First-principles data

Within hybrid DFT (HSE06), trigonal LuInGa2O6 (lutetium indium gallium oxide) in P-3m1 is found to have a computed band gap Eg of 3.53 eV. trigonal TiPtS2Se2 in P-3m1 was studied in r²SCAN+rVV10, where its computed band gap Eg equals 0.00 eV. Within PW91, NaIn2 in I4/mmm is found to have a computed band gap Eg of 0.00 eV. Within PBE0@PBE, rhombohedral SnAl2GeO6 in R3 (+2.4% equibiaxial strain in (0001), other strain components zero) is found to have a computed band gap Eg of 3.01 eV. rhombohedral ordered Mg0.5Zn0.5Se in R3m was studied in PBE+D3, where its computed band gap Eg equals 1.67 eV. Mo2SSe3 in P3m1 was studied in PBE0@PBE, where its computed band gap Eg equals 1.59 eV. Within HSEsol, cubic ordered Al0.75In0.25P in P-43m (lattice fixed to that of InGa3P4) is found to have a computed band gap Eg of 2.31 eV. Within HSE06@PBE, RbLiSO in P3m1 is found to have a computed band gap Eg of 2.08 eV. trigonal Ge2BiGaS5 in P3m1 was studied in rev-vdW-DF2, where its computed band gap Eg equals 0.38 eV. When ZrTiO4 (alloy, Pbcn) is measured, the band gap is 3.65 eV (diffuse reflectance at room temperature). ZrTiO4 in P21 was studied in DFT (LDA), where its computed band gap Eg equals 2.55 eV. trigonal Nb2VN3 (niobium vanadium nitride) in P-3m1 (at 6 gigapascals) was studied in DFT (PBE), where its computed band gap Eg equals 0.00 eV. When unstrained W0.5Mo0.5S2 (alloy, P63/mmc) is measured, the band gap is 1.4 eV (photoluminescence at ambient conditions). Within HSE06@PBE, trigonal ordered W0.5Mo0.5S2 in P-3m1 (lattice fixed to that of WMoSe4) is found to have a computed band gap Eg of 0.96 eV. Within HSE06@PBE, orthorhombic RbNaGeAs2 in Ima2 (lattice fixed to that of KNaGeAs2) is found to have a computed band gap Eg of 1.24 eV. Within HSE06@PBE, cubic MgIr2O4 (magnesium iridium oxide) in Fd-3m ((001) in-plane biaxial strain of +2%) is found to have a computed band gap Eg of 2.54 eV. Within DFT (r2SCAN), trigonal InGa3N3Sb in P3m1 (-2.4% equibiaxial strain in (0001), other strain components zero) is found to have a computed band gap Eg of 0.00 eV. Within vdW-DF-cx, tetragonal HfZr2GeO8 in P-4m2 (at 8 gigapascals) is found to have a computed band gap Eg of 1.19 eV. Within DFT (PBEsol), orthorhombic W2CrS6O3 in Cmmm (lattice fixed to that of W2MoS6O3) (remark: doubtful) is found to have a computed band gap Eg of 0.00 eV. A sheet of Bi2Se3 was studied in WC, where its computed band gap Eg equals 0.84 eV. A sheet of NbS2 (niobium sulfide) was studied in RPBE, where its computed band gap Eg equals 0.00 eV. rhombohedral Mo3Cr3Si2 (molybdenum chromium silicide) in R32 (-1.5% [0001] uniaxial strain) was studied in revPBE, where its computed band gap Eg equals 0.00 eV. As measured, unstrained BN (hexagonal, P63/mmc) has a band gap of 6.4 eV (approximate). h-BN in P63/mmc ((0001) in-plane biaxial strain of -1%) was studied in GLLB-SC, where its computed band gap Eg equals 6.44 eV. tetragonal Cr2OSe in P-4m2 (spin-paired calculation) was studied in DFT (LDA), where its computed band gap Eg equals 0.00 eV. tetragonal Ba2HgCoO4 (barium mercury cobalt oxide) in P4/mmm was studied in DFT (PBEsol), where its computed band gap Eg equals 0.00 eV. A sheet of ordered Bi2S1.5Te1.5 was studied in DFT (r2SCAN), where its computed band gap Eg equals 0.71 eV.